First-principles data

Crystal  Space group  Case  experiment  Functional  Result
CaCd2ZnSe4  No. 160  P = 4 GPa  -  hybrid DFT (HSE06)  computed minimum vertical band gap 1.878 eV
TiSi3C4  R3m  at 8 GPa  -  RS-DDH  computed minimum vertical band gap 2.283 eV
ordered In0.25Al0.75P0.5Sb0.5  No. 160  -  -  r2SCAN+rVV10  computed minimum vertical band gap 0.864 eV
BaRhO6I  P312  +4.5% shear strain between [11-20] and [0001]  -  HISS+SOC  computed minimum vertical band gap 4.454 eV
6H-silicon carbide  -  P = 2.5 GPa  SiC (cubic, F-43m) at ambient pressure: smallest direct gap 6.0 eV (300 K)  DD-RSH-CAM  computed minimum vertical band gap 4.395 eV
BaO  F-43m  -  BaO (NaCl type, Fm-3m): smallest direct gap 3.98 eV (single crystal, 2 K, direct gap at X point)  hybrid DFT (HSE06)  computed minimum vertical band gap 4.935 eV
chalcopyrite CuGaTe2  I-42d  +3% uniaxial strain along [110], other dimensions held  unstrained CuGaTe2 (I-42d): band gap 1.2 eV  DD-PBE0  computed minimum vertical band gap 0.724 eV
In2SSeTe  No. 8  -  -  mTASK  computed minimum vertical band gap 1.811 eV
CaSO4  Pmn21  -  -  hybrid DFT (HSE06)  computed minimum vertical band gap 8.062 eV
ordered Mg0.8Hg0.2S0.4Se0.6  No. 160  -  -  M06-SX  computed minimum vertical band gap 1.897 eV
YInS2  No. 166  cell parameters taken from YInSe2  -  r2SCAN0  computed minimum vertical band gap 3.743 eV
ordered Mg0.25Zn0.75O  No. 121  uniaxially strained by +1% along [100]  Mg0.25Zn0.75O (alloy, wurtzite, P63mc): band gap 3.8 eV (film, 300 K, optical absorption)  hybrid DFT (HSE06)  computed minimum vertical band gap 3.036 eV
SrAg2Se2  No. 139  cell parameters taken from SrAg2Te2  -  hybrid DFT (HSE06)  computed minimum vertical band gap 1.052 eV
Y2H2SeS3  Pm  +1.5% uniaxial strain along [010]  -  HSE06+D3(BJ)  computed minimum vertical band gap 3.171 eV; energy relative to the unstrained structure 1.141 meV per atom; uniaxial tensile stress (negative in compression) 1.155 GPa
Cd4ZnSTe4  R3m  -1.5% biaxial strain in the (11-20) plane, other dimensions held  -  r2SCAN0  computed minimum vertical band gap 2.102 eV; energy relative to the unstrained structure 5.006 meV per atom; half-trace of the in-plane stress tensor (compression negative) -1.749 GPa
CdIn4P4Se  No. 160  cell parameters taken from CdGa4P4Se  -  hybrid DFT (HSE06)  computed minimum vertical band gap 2.120 eV
La4Ti3O12  No. 148  biaxially strained by +2.25% in the (0001) plane  unstrained La4Ti3O12 (R-3): band gap 3.9 eV (powder, diffuse reflectance)  DD-RSH-CAM  computed minimum vertical band gap 5.403 eV
Rb2AlH5  P4/mmm  on the lattice of Cs2AlH5  -  DFT-PBEsol  computed minimum vertical band gap 2.454 eV
RuIn3  No. 136  ε_biax = +2.4% in the (110) plane, all other strains zero  -  hybrid DFT (HSE06)  computed minimum vertical band gap 0.964 eV
InGeSbSe4  No. 160  shear strain of +2.25% between the [11-20] and [0001] directions  -  r2SCANh  computed minimum vertical band gap 0.359 eV
Al5P4Sb  R3m  on the lattice of Al5As4Sb  -  DFT (LDA)  computed minimum vertical band gap 0.599 eV
Sc3Y2N5  No. 71  -  -  hybrid DFT (HSE06)  computed minimum vertical band gap 1.496 eV
ordered Mg0.25Zn0.75S  No. 25  -  Mg0.25Zn0.75S (alloy, P63mc): band gap 3.95 eV (film, 300 K, optical transmission)  hybrid DFT (HSE06)  computed minimum vertical band gap 3.586 eV
CdZn3S2Se2  Pm  -  -  HISS  computed minimum vertical band gap 2.938 eV; orientationally averaged effective hole mass (harmonic average) 0.391 m0; Voigt–Reuss–Hill shear modulus 28.78 GPa; aggregate Young's modulus Y (VRH) 75.88 GPa; ν (Hill average) 0.318; longitudinal sound speed in the polycrystalline material 4.689 km s⁻¹
ordered Mg0.4Hg0.2Zn0.4Te  No. 160  shear strain of +2.25% between the [0001] and [11-20] directions  -  DD-r2SCANH  computed minimum vertical band gap 1.741 eV
Lu2Zn2AsSbO2  No. 99  -  -  r2SCAN0  computed minimum vertical band gap 2.061 eV
silicon diselenide  No. 72  P = 8 GPa  -  QSGW  computed minimum vertical band gap 2.739 eV
RbScTe2  No. 194  -  -  r2SCAN+D3(BJ)  computed minimum vertical band gap 1.686 eV
BiSbTe2Cl2  No. 6  -  -  HSE06+D3  computed minimum vertical band gap 1.789 eV
Cs3Au2I  No. 71  uniaxially strained by -1% along [001]  -  DFT (LDA)  computed minimum vertical band gap 2.725 eV
Cd3Hg2Zn2Se7  No. 160  -  -  HISS  computed minimum vertical band gap 1.176 eV
zinc-blende GaAs  F-43m  +1.2% uniaxial strain along [111]  unstrained GaAs (zincblende, F-43m): band gap 1.4 eV  DFT-PBEsol  computed minimum vertical band gap 0.320 eV